DFT results

When the (10-10) surface of Zr3Au3Cu2 [P-62m] (11.9 Å film) is calculated with SOGGA, the work function is 4.44 eV.
When a (001)-oriented surface of cubic strontium polonide [#225] (film thickness 6.8 Å) is calculated with v2-sregTM, the calculated band gap is 2.11 eV.
Experiment gives MoB (I41/amd) a volume of 10.23 Å³/atom (diffraction). When MoB [Pnma] is calculated with SevenNet-0 (machine-learned potential), the volume is 10.5 Å³ per atom.
We ran r²SCAN+SOC on a (010)-oriented surface of monoclinic Cs2Cd2SnTe4 [#12] (film thickness 7.0 Å) (remark: doubtful: it includes the strain energy of another functional's geometry) and found that its surface energy is 0.33 J/m².
When a (010)-oriented surface of orthorhombic WRh2Co [#40] (film thickness 9.2 Å) is calculated with DFT (r2SCAN) (remark: doubtful), the magnetic moment is 0.36 μB per atom.
When a (11-20)-oriented surface of rhombohedral Ru5Ni2 [#166] (film thickness 6.6 Å) is calculated with DFT (r2SCAN), the mean distance to the nearest neighbour is 2.484 Å, the distance between the film's outermost nuclei is 5.106 Å and the shortest distance between two atoms is 2.382 Å.
When a neutral S vacancy defect (site 1 of 3) in monoclinic MgHf4S8 [#12] (26-atom supercell, referenced to the pure elements) is calculated with DFT (r2SCAN), the formation energy is 4.47 eV.
When a (010)-oriented surface of monoclinic VNiGe [#11] (film thickness 12.1 Å) is calculated with hybrid DFT (HSE06), the calculated band gap is 0.00 eV.
We ran hybrid DFT (HSE06) on a (100)-oriented surface of monoclinic PdAu2Sn6 [#12] (film thickness 20.2 Å) and found that its work function is 4.36 eV.
We ran DFT (r2SCAN) on a Co-on-Ni substitution (next to 6 Ir, 2 Ni and 4 Zr) in orthorhombic Zr2Ir3Ni3 [#47] (site fraction 1/12) and found that its substitution energy is 0.57 eV.
When a neutral Pb vacancy defect (11-fold site) in orthorhombic Pb4F7I [#63] (24-atom supercell) is calculated with mBEEF (remark: doubtful: the cell's symmetry or starting geometry may have kept it from a lower structure), the calculated widest gap near the Fermi level is 2.644 eV and the calculated gap between filled and empty levels is 0.755 eV.
We ran DFT (r2SCAN) on a Pd-on-Al substitution in 2H delafossite cuprous aluminate (site fraction 1/8) and found that its lattice constant a is 2.884 Å, its lattice constant c is 11.34 Å, its mean distance from the doped site to its 6 nearest neighbours is 2.063 Å and its change in volume per atom is 3.144 %.
We ran rev-vdW-DF2 on a (11-20)-oriented surface of rhombohedral BaRhCu2 [#166] (film thickness 6.4 Å) (remark: doubtful: it includes the strain energy of another functional's geometry) and found that its surface energy is 1.18 J/m².
We ran DFT (r2SCAN) on a (110)-oriented surface of tetragonal Mn4FeNi5 [#123] (film thickness 7.7 Å) and found that its calculated band gap is 0.00 eV.
We ran WC on Cd substituting for In (site 2 of 2) in In2Ga5P7 [Cm] (1 in 4) (remark: doubtful: it includes the strain energy of another functional's geometry) and found that its substitution energy is 0.85 eV.
We ran DFT (PBEsol) on a (110)-oriented surface of tetragonal Rh4CoNi4 [#139] (film thickness 10.8 Å) and found that its work function is 5.11 eV.